{"compound": "caesium hexachloroplatinate (Cs2PtCl6)", "space_group": "Fm-3m", "system": "uniaxial strain ε = +1.5% along [001]", "observed": "unstrained Cs2PtCl6 (Fm-3m): optical gap = 2.16 eV (powder)", "method": "HSEsol", "computed Eg^dir [eV]": 3.413}
{"compound": "tetragonal zirconium oxide", "system": "uniaxial strain ε = -0.5% along [001]", "observed": "ZrO2 (tetragonal, P42/nmc): smallest direct gap = 5.87 eV (film, nanostructure, 5 nm layers in Al2O3 nanolaminate, Al2O3 absorption subtracted, optical transmission and reflection)", "method": "GW (G0W0@LDA)", "computed Eg^dir [eV]": 5.841}
{"compound": "ordered W0.5Mo0.5Te2", "space_group": "P-6m2", "system": "pressurized to 2 GPa", "method": "DFT-LDA", "computed Eg^dir [eV]": 0.971}
{"compound": "rock-salt MgS", "space_group": "Fm-3m", "system": "+1.5% biaxial strain in the (111) plane", "method": "GW (G0W0@PBE)", "computed Eg^dir [eV]": 4.936}
{"compound": "PtSnS4", "space_group": "P2/m", "system": "biaxial ε∥ = -1%, (100) plane", "method": "HSE06@PBE", "computed Eg^dir [eV]": 1.849}
{"compound": "ZnTe2O5", "space_group": "Pbcn", "method": "HSE06 hybrid DFT", "computed Eg^dir [eV]": 3.317}
{"compound": "rock-salt SrO", "space_group": "Fm-3m", "system": "at 4 GPa", "observed": "SrO (NaCl type, Fm-3m) at ambient pressure: smallest direct gap = 5.79 eV (single crystal, 2 K, direct gap at X point)", "method": "GW (G0W0@PBE)", "computed Eg^dir [eV]": 5.015}
{"compound": "ordered Ge0.8125Si0.1875", "space_group": "Cm", "method": "DFT (PBEsol)", "remark": "doubtful: the gap is so narrow that the bands may be crossed or inverted", "computed Eg^dir [eV]": 0.059}
{"compound": "BAl2N3", "space_group": "P3m1", "system": "pressurized to 9 GPa", "method": "HSE06@PBE", "computed Eg^dir [eV]": 5.457}
{"compound": "silver(I) carbonate (Ag2CO3)", "space_group": "C2/c", "system": "same cell size and shape as K2CO3", "method": "HSE06 hybrid DFT", "computed Eg^dir [eV]": 2.054}
{"compound": "CdZn3O4", "space_group": "R3m", "observed": "CdZn3O4 (alloy, P63mc): band gap = 2.46 eV (film, near-band-edge luminescence)", "method": "r2SCAN0", "computed Eg^dir [eV]": 2.591}
{"compound": "MoSTe", "space_group": "R3m", "system": "+1.2% biaxial strain in the (0001) plane", "method": "PBE+D3(BJ)", "computed Eg^dir [eV]": 1.391}